## WMo3O12 in Pm, under +3.6% shear between [100] and [001]
rev-vdW-DF2 results
remark: doubtful
hole mass (harmonic mean over directions): 1.841 m_e

## HfMnNi2In in P42/mnm
DFT-PBE results
formation energy: -0.2 eV/atom

## IrAl in P3m1
DFT-PBE results
volume: 15 Å³/atom

## Ta2AuLi in Pmmm
WC results
density of states within about 0.2 eV of the Fermi level: 0.870 states/eV per atom
mean Fermi velocity: 4.174 10⁵ m/s

## niobium diarsenide in C2/m, uniaxial [100] strain of +0.5%
DFT-PBEsol results
lattice constant a: 9.381 Å
lattice constant b: 3.361 Å
lattice constant c: 7.775 Å
density: 7.561 g/cm³
mean distance to the nearest neighbour: 2.602 Å
shortest distance from As to its first shell of neighbours: 2.460 Å
experiment: NbAs2 (monoclinic C12/m1, C2/m): a = 9.356, c = 7.797 Å (powder XRD, on the paper's own axes); unstrained NbAs2 (monoclinic, C2/m): density 7.41 g/cm³

## Al8Te4Se3S in P3m1
PET-OMat-S+D3(BJ) (machine-learned potential) results
elastic constant C44: 8.40 GPa
Poisson's ratio (Hill average): 0.248

## willemite-II silicon nitride, biaxial ε∥ = -3%, (110) plane
DFT-PBEsol results
density: 3.615 g/cm³
mean distance to the nearest neighbour: 1.718 Å
shortest distance from Si to its first shell of neighbours: 1.714 Å
longest distance from Si to its first shell of neighbours: 1.741 Å
strain normal to the (110) plane: 1.727 %
experiment: unstrained Si3N4 (β, P63/m): density 3.17 g/cm³

## MgLa2BiO6 in R-3
revPBE+D3(BJ) results
volume: 14 Å³/atom